We ran SOGGA on 9R-zinc(II) sulfide and found that its Hill-averaged shear modulus G$_{H}$ is 33.43 GPa, its modulus of elasticity (Hill average) is 88.14 GPa, its elastic modulus C$_{11}$ is 128.5 GPa, its elastic modulus C$_{12}$ is 62.47 GPa and its elastic modulus C$_{13}$ is 49.12 GPa. When ZnS (cubic, F-43m) is measured, the shear modulus is 33 GPa (polycrystal, 293 K). When ZnS (phase not stated) is measured, the Young's modulus is 74 GPa.
We ran PET-OMat-S (machine-learned potential) on FePbTeO$_{6}$ (space group P$\bar{3}$1c, no. 163) (remark: doubtful: it relaxed to a cell whose proportions differ from the given one's by over 8%) and found that its Hill-averaged shear modulus G$_{H}$ is 49.96 GPa, its modulus of elasticity (Hill average) is 126.8 GPa, its highest Gamma-point phonon wavenumber of the calculated cell is 626.0 1/cm, its relative energy E$_{rel}$ (reference: P312 ordering) is -0.991 meV atom⁻¹, its Poisson's ratio (Hill) is 0.269 and its polycrystalline longitudinal elastic wave velocity v$_{l}$ is 4.884 km s⁻¹.
We ran PET-OMat-S (machine-learned potential) on Co6VSi4 (space group P-6m2) and found that its Hill-averaged shear modulus G$_{H}$ is 94.58 GPa, its modulus of elasticity (Hill average) is 246.9 GPa, its elastic modulus C$_{11}$ is 325.8 GPa, its elastic modulus C$_{12}$ is 153.5 GPa, its elastic modulus C$_{13}$ is 159.7 GPa and its elastic modulus C$_{33}$ is 304.9 GPa.
We ran PET-OMat-S (machine-learned potential) on Cr$_{3}$Ti$_{4}$ (space group I4/mmm, no. 139) and found that its Hill-averaged shear modulus G$_{H}$ is 21.35 GPa, its modulus of elasticity (Hill average) is 60.70 GPa, its elastic modulus C$_{11}$ is 218.5 GPa, its elastic modulus C$_{12}$ is 93.94 GPa, its elastic modulus C$_{13}$ is 95.02 GPa and its elastic modulus C$_{33}$ is 167.8 GPa.
We ran GFN1-xTB (tight binding) on InBi2Se4 (space group R-3m) and found that its Hill-averaged shear modulus G$_{H}$ is 14.96 GPa, its modulus of elasticity (Hill average) is 40.87 GPa, its elastic modulus C$_{11}$ is 81.93 GPa, its elastic modulus C$_{12}$ is 39.08 GPa, its elastic modulus C$_{13}$ is 40.73 GPa and its elastic modulus C$_{33}$ is 58.08 GPa.
When SrCuMnGe2 (space group F222) (F222 order) is calculated with PET-OMat-S (machine-learned potential) (remark: not the ground state), the Hill-averaged shear modulus G$_{H}$ is 39.08 GPa, the modulus of elasticity (Hill average) is 95.97 GPa, the highest Gamma-point phonon wavenumber of the calculated cell is 229.6 1/cm, the relative energy E$_{rel}$ (reference: I$\bar{4}$m2 ordering) is 15.55 meV atom⁻¹, the Poisson's ratio (Hill) is 0.228 and the polycrystalline longitudinal elastic wave velocity v$_{l}$ is 4.301 km s⁻¹.
We ran MACE-MPA-0+D3(BJ) (machine-learned potential) on LiLa$_{2}$AuO$_{2}$Te$_{2}$ (space group P$\bar{4}$m2, no. 115) (fixed LiLa$_{2}$AuO$_{2}$Se$_{2}$ cell) and found that its Hill-averaged shear modulus G$_{H}$ is 23.52 GPa, its modulus of elasticity (Hill average) is 65.87 GPa, its elastic modulus C$_{11}$ is 190.7 GPa, its elastic modulus C$_{12}$ is 95.42 GPa, its elastic modulus C$_{13}$ is 97.24 GPa and its elastic modulus C$_{33}$ is 102.9 GPa.
When Pb₄Cu₄TeSSe₄ (space group P1̄) is calculated with MACE-MPA-0 (machine-learned potential), the Hill-averaged shear modulus G$_{H}$ is 14.34 GPa, the modulus of elasticity (Hill average) is 38.18 GPa, the Poisson's ratio (Hill) is 0.331, the polycrystalline longitudinal elastic wave velocity v$_{l}$ is 2.740 km s⁻¹, the polycrystalline shear wave velocity is 1.378 km s⁻¹ and the θ$_{D}$ from elastic constants is 158.5 K.
When Na2Nb2Se3O (space group P3m1) is calculated with MACE-MPA-0 (machine-learned potential), the Hill-averaged shear modulus G$_{H}$ is 33.69 GPa, the modulus of elasticity (Hill average) is 87.58 GPa, the elastic modulus C$_{11}$ is 157.8 GPa, the elastic modulus C$_{12}$ is 56.98 GPa, the elastic modulus C$_{13}$ is 31.04 GPa and the elastic modulus C$_{33}$ is 116.1 GPa.
We ran SevenNet-0 (machine-learned potential) on Ta$_{2}$Hf$_{5}$ (space group C2/m, no. 12) and found that its Hill-averaged shear modulus G$_{H}$ is 10.22 GPa, its modulus of elasticity (Hill average) is 29.73 GPa, its Poisson's ratio (Hill) is 0.455, its polycrystalline longitudinal elastic wave velocity v$_{l}$ is 2.957 km s⁻¹, its polycrystalline shear wave velocity is 0.847 km s⁻¹ and its θ$_{D}$ from elastic constants is 104.4 K.
We ran DFT (r2SCAN) on Li$_{2}$NbVS$_{4}$ (space group P$\bar{6}$m2, no. 187) and found that its Hill-averaged shear modulus G$_{H}$ is 61.77 GPa, its modulus of elasticity (Hill average) is 149.3 GPa, its elastic modulus C$_{11}$ is 198.9 GPa, its elastic modulus C$_{12}$ is 52.54 GPa and its elastic modulus C$_{13}$ is 34.17 GPa.
When Kr (krypton) (space group Fm$\bar{3}$m, no. 225) is calculated with vdW-DF3-opt1, the Hill-averaged shear modulus G$_{H}$ is 2.70 GPa, the modulus of elasticity (Hill average) is 6.82 GPa, the elastic modulus C$_{11}$ is 6.80 GPa, the elastic modulus C$_{12}$ is 3.83 GPa and the elastic modulus C$_{44}$ is 4.03 GPa.
We ran MACE-MPA-0 (machine-learned potential) on Ti$_{2}$Pt$_{6}$B (space group Fm$\bar{3}$m, no. 225) and found that its Hill-averaged shear modulus G$_{H}$ is 32.48 GPa, its modulus of elasticity (Hill average) is 92.64 GPa, its elastic modulus C$_{11}$ is 296.7 GPa, its elastic modulus C$_{12}$ is 164.4 GPa, its elastic modulus C$_{44}$ is 19.30 GPa and its Poisson's ratio (Hill) is 0.426.
We ran PET-MAD-S 1.6 (machine-learned potential) on NbAuMg (space group P63/mmc) and found that its Hill-averaged shear modulus G$_{H}$ is 45.58 GPa, its modulus of elasticity (Hill average) is 120.7 GPa, its elastic modulus C$_{11}$ is 175.5 GPa, its elastic modulus C$_{12}$ is 83.24 GPa, its elastic modulus C$_{13}$ is 66.21 GPa and its elastic modulus C$_{33}$ is 253.1 GPa.
We ran PET-MAD-S 1.6 (machine-learned potential) on RbLiGeF6 (space group P312) and found that its Hill-averaged shear modulus G$_{H}$ is 15.17 GPa, its modulus of elasticity (Hill average) is 39.18 GPa, its elastic modulus C$_{11}$ is 53.35 GPa, its elastic modulus C$_{12}$ is 20.60 GPa, its elastic modulus C$_{13}$ is 19.46 GPa and its elastic modulus C$_{33}$ is 55.74 GPa.
When Cs$_{4}$MgCdPb$_{2}$ (space group C2/m, no. 12) is calculated with DFT (r2SCAN), the Hill-averaged shear modulus G$_{H}$ is 4.68 GPa, the modulus of elasticity (Hill average) is 12.29 GPa, the Poisson's ratio (Hill) is 0.312, the polycrystalline longitudinal elastic wave velocity v$_{l}$ is 1.921 km s⁻¹ and the polycrystalline shear wave velocity is 1.004 km s⁻¹.
When FeCoNi$_{3}$ (space group R3m, no. 160) is calculated with MEAM (force field), the Hill-averaged shear modulus G$_{H}$ is 81.41 GPa, the modulus of elasticity (Hill average) is 214.7 GPa, the elastic modulus C$_{11}$ is 327.4 GPa, the elastic modulus C$_{12}$ is 139.1 GPa, the elastic modulus C$_{13}$ is 127.0 GPa and the elastic modulus C$_{33}$ is 331.9 GPa.
We ran DFT (r2SCAN) on RbTlP (space group C2/m, no. 12) and found that its Hill-averaged shear modulus G$_{H}$ is 17.18 GPa, its modulus of elasticity (Hill average) is 42.16 GPa, its Poisson's ratio (Hill) is 0.227, its polycrystalline longitudinal elastic wave velocity v$_{l}$ is 2.884 km s⁻¹, its polycrystalline shear wave velocity is 1.714 km s⁻¹ and its θ$_{D}$ from elastic constants is 181.1 K.
When EuMg5Ga2 (space group Immm) is calculated with SevenNet-0 (machine-learned potential), the Hill-averaged shear modulus G$_{H}$ is 14.03 GPa, the modulus of elasticity (Hill average) is 37.14 GPa, the Poisson's ratio (Hill) is 0.324, the polycrystalline longitudinal elastic wave velocity v$_{l}$ is 3.856 km s⁻¹, the polycrystalline shear wave velocity is 1.967 km s⁻¹ and the θ$_{D}$ from elastic constants is 228.6 K.
We ran PET-OMat-S (machine-learned potential) on Al$_{8}$PAs$_{5}$Sb$_{2}$ (space group R3m, no. 160) and found that its Hill-averaged shear modulus G$_{H}$ is 36.58 GPa, its modulus of elasticity (Hill average) is 91.95 GPa, its elastic modulus C$_{11}$ is 116.2 GPa, its elastic modulus C$_{12}$ is 37.68 GPa, its elastic modulus C$_{13}$ is 32.58 GPa and its elastic modulus C$_{33}$ is 129.6 GPa.
When GAG garnet is calculated with DFT (PBEsol), the Hill-averaged shear modulus G$_{H}$ is 101.5 GPa, the modulus of elasticity (Hill average) is 256.0 GPa, the elastic modulus C$_{11}$ is 315.4 GPa, the elastic modulus C$_{12}$ is 109.7 GPa, the elastic modulus C$_{44}$ is 100.7 GPa and the largest local spin magnetic moment μ$_{spin}$ is 6.872 Bohr magnetons.
When Cd$_{3}$Hg$_{2}$Se$_{5}$ (space group Imm2, no. 44) is calculated with SevenNet-0+D3(BJ) (machine-learned potential), the Hill-averaged shear modulus G$_{H}$ is 10.19 GPa, the modulus of elasticity (Hill average) is 28.61 GPa, the Poisson's ratio (Hill) is 0.403, the polycrystalline longitudinal elastic wave velocity v$_{l}$ is 3.121 km s⁻¹, the polycrystalline shear wave velocity is 1.256 km s⁻¹ and the θ$_{D}$ from elastic constants is 137.6 K.
When MgMnCo2 (space group R-3m) is calculated with PET-OMat-S (machine-learned potential), the Hill-averaged shear modulus G$_{H}$ is 55.94 GPa, the modulus of elasticity (Hill average) is 146.2 GPa, the highest Gamma-point phonon wavenumber of the calculated cell is 362.4 1/cm, the Poisson's ratio (Hill) is 0.307, the polycrystalline longitudinal elastic wave velocity v$_{l}$ is 5.453 km s⁻¹ and the polycrystalline shear wave velocity is 2.878 km s⁻¹.
When TlPtF$_{3}$ (space group Pm$\bar{3}$m, no. 221) is calculated with MACE-MPA-0 (machine-learned potential), the Hill-averaged shear modulus G$_{H}$ is 15.74 GPa, the modulus of elasticity (Hill average) is 44.30 GPa, the elastic modulus C$_{11}$ is 107.8 GPa, the elastic modulus C$_{12}$ is 65.17 GPa, the elastic modulus C$_{44}$ is 12.82 GPa and the Poisson's ratio (Hill) is 0.407.
When KHF$_{2}$ (potassium hydrogen fluoride) (space group P6$_{3}$/mmc, no. 194) (fixed TlHF$_{2}$ cell) is calculated with DFT (PBEsol), the Hill-averaged shear modulus G$_{H}$ is 6.73 GPa, the modulus of elasticity (Hill average) is 16.75 GPa, the elastic modulus C$_{11}$ is 18.77 GPa, the elastic modulus C$_{12}$ is 4.92 GPa and the elastic modulus C$_{13}$ is 5.29 GPa.
We ran PET-OMat-S (machine-learned potential) on Co4Ni3 (space group Cm) and found that its Hill-averaged shear modulus G$_{H}$ is 96.49 GPa, its modulus of elasticity (Hill average) is 245.1 GPa, its Poisson's ratio (Hill) is 0.270, its polycrystalline longitudinal elastic wave velocity v$_{l}$ is 5.820 km s⁻¹, its polycrystalline shear wave velocity is 3.266 km s⁻¹ and its θ$_{D}$ from elastic constants is 489.5 K.
We ran MEAM (force field) on MnFe$_{5}$Ni (space group R3m, no. 160) and found that its Hill-averaged shear modulus G$_{H}$ is 47.81 GPa, its modulus of elasticity (Hill average) is 131.1 GPa, its elastic modulus C$_{11}$ is 260.4 GPa, its elastic modulus C$_{12}$ is 134.6 GPa, its elastic modulus C$_{13}$ is 114.0 GPa and its elastic modulus C$_{33}$ is 272.0 GPa.
When Cd$_{2}$WVN$_{4}$ (space group P$\bar{6}$m2, no. 187) is calculated with PET-OMat-S (machine-learned potential), the Hill-averaged shear modulus G$_{H}$ is 31.93 GPa, the modulus of elasticity (Hill average) is 90.81 GPa, the elastic modulus C$_{11}$ is 351.6 GPa, the elastic modulus C$_{12}$ is 193.1 GPa, the elastic modulus C$_{13}$ is 101.8 GPa and the elastic modulus C$_{33}$ is 288.8 GPa.
We ran PET-OMAD-S (machine-learned potential) on Sr$_{4}$GeSeBr$_{2}$ (space group P2/m, no. 10) and found that its Hill-averaged shear modulus G$_{H}$ is 14.61 GPa, its modulus of elasticity (Hill average) is 36.29 GPa, its Poisson's ratio (Hill) is 0.242, its polycrystalline longitudinal elastic wave velocity v$_{l}$ is 3.181 km s⁻¹, its polycrystalline shear wave velocity is 1.855 km s⁻¹ and its θ$_{D}$ from elastic constants is 192.2 K.
When Hf$_{8}$NiAg$_{3}$ (space group P4/mmm, no. 123) is calculated with PET-OMat-S (machine-learned potential), the Hill-averaged shear modulus G$_{H}$ is 50.06 GPa, the modulus of elasticity (Hill average) is 131.0 GPa, the elastic modulus C$_{11}$ is 186.6 GPa, the elastic modulus C$_{12}$ is 59.42 GPa, the elastic modulus C$_{13}$ is 92.09 GPa and the elastic modulus C$_{33}$ is 164.0 GPa.
We ran PET-OMAD-S (machine-learned potential) on CaInBr$_{3}$ (space group R3m, no. 160) and found that its Hill-averaged shear modulus G$_{H}$ is 7.58 GPa, its modulus of elasticity (Hill average) is 19.84 GPa, its elastic modulus C$_{11}$ is 27.92 GPa, its elastic modulus C$_{12}$ is 11.62 GPa, its elastic modulus C$_{13}$ is 13.36 GPa and its elastic modulus C$_{33}$ is 23.14 GPa.
When CuInSe$_{2}$ (copper indium selenide) (space group C2/m, no. 12) is calculated with PET-OMat-S (machine-learned potential), the Hill-averaged shear modulus G$_{H}$ is 19.68 GPa, the modulus of elasticity (Hill average) is 52.80 GPa, the highest Gamma-point phonon wavenumber of the calculated cell is 258.6 1/cm, the relative energy E$_{rel}$ (reference: R$\bar{3}$m ordering) is 8.228 meV atom⁻¹, the Poisson's ratio (Hill) is 0.342 and the polycrystalline longitudinal elastic wave velocity v$_{l}$ is 3.542 km s⁻¹. Experiment gives CuInSe2 (I-42d) a shear modulus of 21.81 GPa (polycrystal, 295 K, from pulse-echo speeds of sound), a Poisson's ratio of 0.35 (polycrystal, 295 K, from pulse-echo speeds of sound) and a longitudinal speed of sound of 4.143 km/s (polycrystal, 295 K, ultrasonic pulse-echo). Experiment gives CuInSe2 (chalcopyrite, I-42d) a Young's modulus of 68.8 GPa (ultrasound).